Simulation summary

According to PBEsol, CaSrPb$_2$O$_6$ (#123) has a volume of 14.9 Å³/atom. According to PBE, a sheet of MoReSe4 has a density of states within about 0.2 eV of the Fermi level of 0.471 states/eV per atom. According to PBEsol, VWN$_2$ (#166) (remark: doubtful) has a density of 11.79 g/cm³, a mean distance to the nearest neighbour of 2.076 Å, a lattice constant a of 2.926 Å, a lattice constant c of 14.97 Å and a mean distance from the V site to its 6 nearest neighbours of 2.051 Å. According to PBE, MgMnF$_4$ (#65) (uniaxial strain ε = +1% along [010]) has a volume of 12.6 Å³/atom. At the r2SCAN level, CsSbF$_6$ (cesium hexafluoroantimonate) (#148) shows a volume of 18.4 Å³/atom. When it is measured, the volume is 18.62 Å³/atom (diffraction). According to PET-OMat-S (machine-learned potential), LiCa$_2$LaTi$_4$O$_{12}$ (#139) (pressurized to 8 GPa) has a volume of 11.3 Å³/atom. According to PBE+D4, a 2D sheet of AlN (aluminum nitride) has a mean in-plane Young's modulus of the sheet of 115.2 N/m. At the r2SCAN+D3(BJ) level, t-tellurium (-0.8% (0001) biaxial strain) (remark: without LO-TO splitting) shows a highest zone-center phonon of 137 cm-1. In the lab, unstrained Te (hexagonal (trigonal) tellurium, P3121) shows a highest zone-centre phonon of 141.1 cm⁻¹ (Raman). According to r2SCAN, HfMoN2 (P-3m1) (+1.6% biaxial strain in the (11-20) plane) has a volume of 11.1 Å³/atom. At the PBEsol level, calcite-type gallium borate (+2% (0001) biaxial strain) shows a lattice constant a of 4.682 Å, a lattice constant c of 13.96 Å, a density of 4.833 g/cm³, a mean distance to the nearest neighbour of 1.517 Å, a shortest distance from O to its first shell of neighbours of 1.391 Å and a longest distance from O to its first shell of neighbours of 1.391 Å. As measured, unstrained GaBO3 (R-3c) has a = 4.566, c = 14.176 Å (100 K, diffraction). According to PBE, Cu$_2$V$_2$O$_7$ (copper(II) pyrovanadate) (#12) (sheared by +2.25% between the [100] and [010] axes) has a largest spin moment on one atom of 0.494 μB, an energy relative to the unstrained cell of 0.188 meV/atom and a shear stress of 0.174 GPa. In experiments on unstrained Cu2V2O7 (Fdd2), the ordered moment is 0.84 μB (for Cu, 5 K, neutron powder diffraction). According to PBEsol, CaMnO$_3$ (calcium manganate) (#221) (pressurized to 2.5 GPa) has a magnetic moment of 0.00 μB/atom.